Formula  Symmetry  Case  Functional  Remark  Result  experiment
NiCuAl₂  P4/mmm  -  DFT-PBEsol  -  lattice constant a 2.885 Å; lattice constant c 5.887 Å; density 5.973 g/cm³; mean distance to the nearest neighbour 2.497 Å; shortest distance between two atoms 2.477 Å  -
KLaRuO4  I4mm  N substituting for O (next to 1 Ru), under +3% of biaxial strain in the (001) plane, 12.5% N  DFT-PBEsol  -  lattice constant a 3.970 Å; lattice constant c 12.28 Å; mean distance from the doped site to its nearest neighbour 1.841 Å; change in volume per atom 0.010 %  -
B31 nickel monosilicide  -  -  DFT-PBEsol  -  lattice constant a 5.113 Å; lattice constant b 3.355 Å; lattice constant c 5.503 Å; density 6.105 g/cm³; mean distance to the nearest neighbour 2.264 Å; shortest distance between two atoms 2.264 Å  a = 5.15, b = 3.35, c = 5.6 Å (powder, X-ray diffraction, on the paper's own axes), density = 5.86 g/cm³ (B31 (MnP type))
Zn4S3Se  Pm  In substituting for Zn (site 1 of 4), 6.25% In  DFT-PBEsol  -  lattice constant a 6.359 Å; lattice constant b 3.863 Å; lattice constant c 6.696 Å; mean distance from the doped site to its 4 nearest neighbours 2.629 Å; change in volume per atom 2.758 %  -
tetragonal strontium zirconium trioxide  I4/mcm  -  DFT-PBEsol  -  lattice constant a 5.744 Å; lattice constant c 8.332 Å; density 5.481 g/cm³; mean distance to the nearest neighbour 2.187 Å; mean distance from Zr to its 6 nearest neighbours 2.087 Å  a = 5.85, c = 8.295 Å (tetragonal, high-temperature form, above 900 C), density = 5.3 g/cm³ (tetragonal perovskite, 1173 K, theoretical density)
Ga₅AlP₅As  Pm  point defect Pb_Ga (site 2 of 5), 20% Pb  DFT (LDA)  -  lattice constant a 6.787 Å; lattice constant b 3.883 Å; lattice constant c 9.784 Å; mean distance from the doped site to its 4 nearest neighbours 2.663 Å; change in volume per atom 6.866 %  -
Pt6TiSi2  P3  Sb substituting for Si (site 1 of 2), 1 in 6  DFT-PBEsol  -  lattice constant a 6.798 Å; lattice constant c 3.395 Å; mean distance from the doped site to its 9 nearest neighbours 2.751 Å; change in volume per atom 2.539 %  -
YSc₃AlN₅  Cm  point defect O_N (next to 4 Sc and 2 Y), 1 in 15  DFT-r2SCAN  -  lattice constant a 10.57 Å; lattice constant b 3.187 Å; lattice constant c 7.830 Å; mean distance from the doped site to its 6 nearest neighbours 2.323 Å; change in volume per atom -0.510 %  -
TaWCo₆  P-6m2  point defect Ni_Co (site 2 of 2), under +0.75% of biaxial strain in the (0001) plane, 5.56% Ni  DFT (LDA)  -  lattice constant a 5.070 Å; lattice constant c 4.020 Å; mean distance from the doped site to its 12 nearest neighbours 2.511 Å; change in volume per atom 0.103 %  -
Zn₃S₂Se  R3  point defect Cu_Zn (site 4 of 4), 1 in 12  DFT-PBEsol  -  lattice constant a 6.620 Å; lattice constant c 19.00 Å; mean distance from the doped site to its 4 nearest neighbours 2.290 Å; change in volume per atom -1.215 %  -
VTaO4  Cmmm  -  DFT-PBEsol  -  lattice constant a 6.549 Å; lattice constant b 6.654 Å; lattice constant c 2.993 Å; density 7.535 g/cm³; mean distance to the nearest neighbour 1.984 Å; shortest distance between two atoms 1.978 Å  -
ordered GeS₀.₅Te₀.₅  Cm  under -2% of biaxial strain in the (100) plane ({0001} on the underlying hexagonal axes)  DFT-PBEsol  -  lattice constant a 7.254 Å; lattice constant b 3.902 Å; lattice constant c 6.664 Å  -
PtSTe  P3m1  -  PBE+D3(BJ)  -  lattice constant a 3.838 Å; lattice constant c 4.727 Å  -
HfZr₂CN₂  I4mm  -  DFT-PBE  -  lattice constant a 3.257 Å; lattice constant c 13.91 Å  -
InSb (indium monoantimonide)  P3m1  point defect Ge_In, 1 in 18  DFT-PBEsol  -  lattice constant a 4.609 Å; lattice constant c 7.508 Å; mean distance from the doped site to its 4 nearest neighbours 2.723 Å; change in volume per atom -0.537 %  -
W₂Mo₂Te₅SSe₂  Cm  point defect Sb_Te (site 4 of 5), 1 in 10  r²SCAN+rVV10  -  lattice constant a 28.27 Å; lattice constant b 3.425 Å; lattice constant c 5.938 Å; mean distance from the doped site to its 3 nearest neighbours 2.767 Å; change in volume per atom -0.216 %  -
CdZn₂S₂Se  I-4m2  -  DFT-r2SCAN  -  lattice constant a 3.974 Å; lattice constant c 17.08 Å; density 4.756 g/cm³; mean distance to the nearest neighbour 2.403 Å; shortest distance between two atoms 2.359 Å  -
CdB₄Sn  Pmmm  point defect As_Sn, 25% As  DFT-r2SCAN  -  lattice constant a 3.105 Å; lattice constant b 4.221 Å; lattice constant c 5.373 Å; mean distance from the doped site to its 12 nearest neighbours 2.751 Å; change in volume per atom 0.508 %  -
Mo₄SSe₄Te₃  P3m1  point defect In_Mo (site 1 of 4), 1 in 12  rev-vdW-DF2  -  lattice constant a 3.390 Å; lattice constant c 26.74 Å; mean distance from the doped site to its 6 nearest neighbours 2.856 Å; change in volume per atom 1.834 %  -
ZrMoTe₄  P2₁/m  -  r²SCAN+rVV10  -  lattice constant a 6.549 Å; lattice constant b 3.702 Å; lattice constant c 14.03 Å  -
ordered In₀.₅Al₀.₅As  P-3m1  -  DFT-r2SCAN  -  lattice constant a 3.866 Å; lattice constant c 6.399 Å  -
CrPS₄ (chromium phosphorus tetrasulfide)  C2/m  -  r²SCAN+rVV10  -  lattice constant a 10.88 Å; lattice constant b 7.269 Å; lattice constant c 6.153 Å  a = 10.857, b = 7.248, c = 6.142 Å (powder X-ray diffraction, on the paper's own axes)
Co₃NiSi₄  R3  -  DFT-r2SCAN  -  lattice constant a 6.212 Å; lattice constant c 7.640 Å; density 6.787 g/cm³; mean distance to the nearest neighbour 2.303 Å; mean distance from Ni to its 13 nearest neighbours 2.518 Å  -
sillimanite (Al₂SiO₅)  -  point defect Sn_Al (4-fold site), 1 in 8  DFT-PBEsol  -  lattice constant a 7.588 Å; lattice constant b 5.803 Å; lattice constant c 7.765 Å; mean distance from the doped site to its 4 nearest neighbours 2.053 Å; change in volume per atom 2.100 %  -
Rh₃Si₂  P-3m1  point defect Pt_Rh (12-fold site), 1 in 18  DFT-r2SCAN  -  lattice constant a 3.972 Å; lattice constant c 5.073 Å; mean distance from the doped site to its 12 nearest neighbours 2.683 Å; change in volume per atom 0.573 %  -
Pd2In2Bi  P3m1  Pb substituting for In (site 4 of 4), 8.33% Pb  DFT-r2SCAN  -  lattice constant a 4.617 Å; lattice constant c 11.97 Å; mean distance from the doped site to its 6 nearest neighbours 2.875 Å; change in volume per atom 1.090 %  -
CoNiCu₂  I-4m2  point defect Fe_Co, 20% Fe  DFT-PBEsol  -  lattice constant a 3.537 Å; lattice constant c 6.973 Å; mean distance from the doped site to its 12 nearest neighbours 2.494 Å; change in volume per atom 0.508 %  -
C15 CaAl2  Fd-3m  In substituting for Al, 1 in 16  DFT-PBEsol  -  lattice constant a 7.975 Å; mean distance from the doped site to its 6 nearest neighbours 2.886 Å; change in volume per atom 1.434 %  -
ilmenite cadmium metatitanate  R-3  point defect N_O, 8.33% N  DFT-PBEsol  -  lattice constant a 5.250 Å; lattice constant c 14.91 Å; mean distance from the doped site to its nearest neighbour 1.979 Å; change in volume per atom 0.813 %  -
CdSnS₃  R32  point defect Sb_Sn, 1 in 6  DFT-PBEsol  -  lattice constant a 6.612 Å; lattice constant c 17.55 Å; mean distance from the doped site to its 6 nearest neighbours 2.633 Å; change in volume per atom 0.706 %  -
RuVF₆Cl₂  Fm-3m  point defect Ta_Ru, 1 in 4  DFT-PBE  doubtful: the cells may be in different spin or electronic states, so their differences needn't come from the stated change  lattice constant a 8.084 Å; mean distance from the doped site to its 6 nearest neighbours 1.946 Å; change in volume per atom 2.639 %  -
Cd₄S₂TeSe  Pmm2  -  DFT-r2SCAN  -  lattice constant a 4.331 Å; lattice constant b 8.660 Å; lattice constant c 6.088 Å  -